Simulation summary

Within optB88-vdW//rev-vdW-DF2, the (1 1 1) facet of NiSi (space group #62) (outer planes as cut: Ni/Ni/Si/Ni at depths of 0.0/0.3/1.0/1.2 Å, axes: 5.2 × 3.4 × 5.6 Å) (remark: not checked against measurements) is found to have an E_vac − EF of 4.72 eV. In the lab, NiSi (Pnma) shows a work function of 4.82 eV. The (11 -1 1) face of Ir (space group #225) (unreconstructed, vicinal to (100)) was studied in r²SCAN+rVV10 on rescaled PBEsol geometries (remark: not checked against measurements), where its E_vac − EF equals 5.61 eV. Within r²SCAN on r²SCAN+rVV10 geometries, the bare β-Mo2N (001) surface is found to have an E_vac − EF of 3.67 eV. Within r²SCAN+rVV10//rev-vdW-DF2, the (1 1 2) facet of ZrAl3 (space group #139) (outer planes as cut: Al2/Zr/Al/Al2 at depths of 0.0/0.6/0.7/1.3 Å, axes: 4.0 × 4.0 × 17.3 Å) (remark: not checked against measurements) is found to have an E_vac − EF of 4.25 eV. Experimentally, ZrAl3 (phase not stated) has a work function of 3.31 eV (1400 K, approximate). Within rev-vdW-DF2, the (1 1 3) facet of TiSi2 (space group #70) (outer planes as cut: Si/Si/Ti/Ti at depths of 0.0/0.6/0.8/1.4 Å, axes: 4.8 × 8.3 × 8.5 Å) (remark: not checked against measurements) is found to have an E_vac − EF of 4.66 eV. As measured, TiSi2 (Fddd) has a work function of 4.53 eV (photoemission in ultrahigh vacuum). The (3 3 1) facet of NiSi2 (fluorite structure, unreconstructed, terrace ending in a whole Si-Ni-Si layer, vicinal to (111), lowest-energy edge termination in PBEsol at midway chemical potentials, whose least coordinated atom is Ni with 6 neighbours, stoichiometric) was studied in RPBE on rescaled PBEsol geometries (remark: not checked against measurements), where its E_vac − EF equals 4.59 eV. The (2 1 3) facet of Pt2Si (space group #139) (outer planes as cut: Pt/Pt/Si/Pt at depths of 0.0/0.7/1.0/1.3 Å, axes: 4.0 × 4.0 × 6.0 Å) was studied in optB88-vdW//rev-vdW-DF2 (remark: not checked against measurements), where its E_vac − EF equals 5.13 eV. Experiment gives Pt2Si (I4/mmm) a work function of 5.6 eV. Within r²SCAN+rVV10, Cu(100) surface alloy with 25 at.% Mo in the outermost layer (remark: the added element's arrangement is assumed) is found to have an E_vac − EF of 4.48 eV.